| Formula | Symmetry | System | Method | Remark | top zone-centre optical mode [1/cm] | expt. |
|---|---|---|---|---|---|---|
| GeSi3 | C2/m | - | Tersoff (force field) | without LO-TO splitting | 529 | Si0.75Ge0.25 (diamond-type random alloy, Fd-3m): highest zone-centre phonon = 502 cm⁻¹ (film, 300 K, Raman scattering) |
| CaMgSi | Pnma | +1.6% uniaxial strain along [001] | PET-OMat-S+D3(BJ) (machine-learned potential) | without LO-TO splitting | 301 | - |